Calculated properties

## β-Ag8SnSe6
AM05 results
remark: it relaxed far from the starting structure
a: 7.966 Å
unit-cell parameter b: 7.733 Å
lattice parameter c: 10.963 Å
measured: a = 7.917, b = 7.822, c = 11.045 Å (diffraction, on the paper's own axes)

## ReCl3 [R-3m]
rev-vdW-DF2 results
volume: 25.7 Å³/atom
measured: volume 26.13 Å³/atom (diffraction)

## CaI2 [P-3m1]
r²SCAN results
ΔEf: -1.87 eV/atom
measured: formation enthalpy -537 kJ/mol, or -1.86 eV/atom (298 K)

## rhombohedral Sb [R-3m]
PBE+D3, Reuss's bound, as under hydrostatic pressure results
bulk modulus B: 44 GPa
measured: bulk modulus 38 GPa (adiabatic, ultrasonics)

## fcc Ir [#225]
MS2 results
bulk modulus B: 401 GPa
measured: bulk modulus 358 GPa (fcc)

## monoclinic CuO
r²SCAN results
remark: with HSE06's ε∞
highest vibrational frequency at Γ including longitudinal-transverse optical splitting: 645 cm⁻¹

## cubic Ba [#229]
HSE06 results
a: 5.118 Å
measured: a = 5.02 Å (bcc, 298 K)

## orthorhombic cesium bismuth selenide (CsBi3Se5) [#62]
rev-vdW-DF2 results
theoretical VBM–CBM gap: 0.97 eV

## jamesonite Pb4FeSb6S14
r²SCAN results
C33: 48.4 GPa
C44: 20.0 GPa
C66: 10.3 GPa

## tetragonal Tl2TeBr6 [#128]
rev-vdW-DF2 results
volume: 32.9 Å³/atom
measured: volume 33.10 Å³/atom (diffraction)

## antifluorite Mg2Sn
PBE results
ΔEf: -0.19 eV/atom
measured: formation enthalpy -18.3 kcal/mol (298 K)

## olivine-type Cd2GeO4 [Pnma]
r2SCAN+D3 results
volume: 13.6 Å³/atom
measured: volume 13.54 Å³/atom (diffraction)

## face-centered cubic Pt
MS2 results
longitudinal elastic wave velocity: 4.16 km/s
transverse sound velocity vt: 1.65 km/s
Debye temperature: 226 K
measured: longitudinal speed of sound 3.96 km/s (polycrystal, 293 K), transverse speed of sound 1730 m/s (293 K), Debye temperature 225 K (fcc, 298 K)

## cuprostibite (Cu2Sb)
HSEsol results
a: 3.951 Å
lattice parameter c: 6.089 Å
measured: a = 3.99, c = 6.09 Å (Cu2Sb type)

## hexagonal Laves phase NbFe2
r²SCAN results
volume: 13.7 Å³/atom

## zircon-type LuPO4
PBEsol results
C33: 383 GPa
C44: 81.6 GPa
C66: 23.1 GPa
measured: C33 382 GPa (Brillouin scattering), C44 84.6 GPa (Brillouin scattering), C66 21.7 GPa (Brillouin scattering)